Simulation summary

zinc-blende InP / DFT (PBE) / longitudinal wave speed c<sub>L</sub> in a polycrystal: 4.703 km s⁻¹ / polycrystalline transverse sound velocity: 2.614 km s⁻¹ / θ<sub>D</sub>^el: 290.9 K; vs measured: longitudinal speed of sound 5.16 km/s, transverse speed of sound 3.08 km/s, Debye temperature 420 K (zincblende, 273 K, calorimetric)
Ga<sub>3</sub>Te<sub>2</sub>Se, 2D sheet / HSE06+D3(BJ) (remark: doubtful: it includes the strain energy of another functional's geometry) / enthalpy of mixing from the two-dimensional end members GaTe and GaSe of the same structure type: 10.49 meV per atom
PtNiTe<sub>2</sub> (11-20) (R3m), t<sub>film</sub> = 5.8 Å / DFT-LDA / E<sub>surf</sub>: 0.88 J/m2
BiSbTe<sub>3</sub> (C2/m), 2D sheet, thickness of 2 layers / vdW-DF-C09 / E<sub>vac</sub> − E<sub>VBM</sub>: 4.91 eV
In2PAs (R3m), (11-20) surface, 6.4 Å film / HSE06 hybrid DFT / calculated bandgap: 1.17 eV
TaRuN (100) (P4/nmm), t<sub>film</sub> = 7.6 Å / PET-MAD-S 1.6 (machine-learned potential) / E<sub>surf</sub>: 3.04 J/m2
ZrPCl (P3m1), O<sub>Cl</sub> center, (0001)-oriented, in-plane biaxial strain of +2.4%, 1 of 9 sites doped / optB88-vdW / calculated widest band gap in the vicinity of the Fermi level: 1.547 eV / calculated E<sub>LUMO</sub> − E<sub>HOMO</sub>: 0.000 eV
FePtNi (P3m1), (11-20) surface, 4.0 Å film / DFT (PBE) / mean NN distance: 2.443 angstrom / extent of the slab's atomic coordinates along the surface normal: 2.697 angstrom / minimum nearest-neighbour distance: 2.295 angstrom
FePd (R-3m), (11-20) surface, 5.3 Å film / DFT (PBEsol) / near-Fermi-level density of states (DOS, window half-width ≈ 0.2 eV): 0.853 states/eV per atom / spin polarization near the Fermi level: -67.87 % / maximum local spin moment: 3.011 μ_B
Cd2ZnS2Se (Imm2), (010) surface, 6.1 Å film / DFT (PBEsol) / conduction band minimum below the vacuum level: 3.91 eV
CoRh<sub>2</sub>Al<sub>3</sub> (P-3m1) / DFT (PBE) / density: 7.393 g cm⁻³ / mean NN distance: 2.530 angstrom / unit cell dimension a: 4.178 angstrom / unit cell dimension c: 5.136 angstrom / average bond length from Co to its 8 closest atoms: 2.552 angstrom / average bond length from Rh to its 8 closest atoms: 2.567 angstrom
Si<sub>2</sub>GeN<sub>4</sub> (010) (P2<sub>1</sub>/m), t<sub>film</sub> = 4.4 Å / DFT-LDA / conduction band minimum below the vacuum level: 5.43 eV
ordered W<sub>0.5</sub>Mo<sub>0.5</sub>S<sub>2</sub> (Cm), 2D sheet, number of layers: 1 / r2SCAN+D3(BJ) / energy of cleavage: 0.45 J/m2
SnS<sub>2</sub> (110) (I-42d), t<sub>film</sub> = 10.8 Å / DFT (PBE) / E<sub>vac</sub> − E<sub>VBM</sub>: 6.57 eV; vs measured: SnS2 (P-3m1): ionisation energy 6.44 eV (single crystal, 300 K, slight surface contamination, possible band bending, XPS)
AgCuAl (Imm2), Cd<sub>Al</sub> center, Cd doping level: 20% / TPSS / near-Fermi-level density of states (DOS, window half-width ≈ 0.4 eV): 0.227 states/eV per atom
InGaSe2 (R3m), sheet, 2 layers / PBE+D3 (remark: doubtful) / E<sub>vac</sub> − E<sub>VBM</sub>: 5.73 eV
δ-ZnCl<sub>2</sub> / DFT (PBEsol) / unit cell dimension a: 6.376 angstrom / cell parameter along the b axis: 7.758 angstrom / unit cell dimension c: 6.096 angstrom / density: 3.002 g cm⁻³ / mean NN distance: 2.263 angstrom / minimum nearest-neighbour distance: 2.262 angstrom; vs measured: a = 6.443, b = 7.693, c = 6.125 Å (X-ray diffraction, on the paper's own axes), density 2.98 g/cm³ (δ, calculated from lattice parameters)
LuRu<sub>2</sub>Si<sub>2</sub> (I4/mmm), Ge<sub>Si</sub> center, 1 in every 10 substituted / optB88-vdW (remark: doubtful: it includes the strain energy of another functional's geometry) / ΔE<sub>sub</sub>: 0.65 eV
wurtzite CdTe (P63mc), (10-10) surface, 11.9 Å film / DFT (PBEsol) / conduction band minimum below the vacuum level: 4.01 eV; vs measured: CdTe (F-43m): electron affinity 4.28 eV (p-type)
MnO, (110) thin film, ca. 9 Å thick / DFT (PBEsol) (remark: not the ground state) / net spin moment: 2.35 μB/atom
ordered NaTa<sub>0.5</sub>Nb<sub>0.5</sub>O<sub>3</sub> (R3) / DFT (PBEsol) / CBM effective mass: 0.61 m0
hexagonal TaSi<sub>2</sub> (0001), t<sub>film</sub> = 6.6 Å / DFT (PBE) / WF: 4.38 eV; vs measured: TaSi2 (P6222): work function 4.71 eV (298 K)
Mo2S3Te (P3m1), neutral Mo-on-S antisite (site 1 of 6), 36-atom cell / rev-vdW-DF2 (remark: doubtful: the moment doesn't fit the electron count, so bands are partly filled on this k-mesh) / total magnetization of the cell: 2.124 μ_B / maximum local spin moment: 1.633 μ_B
MgZnSnGeO6 (R3) / r2SCAN meta-GGA / average volume per atom: 10.6 Å^3/atom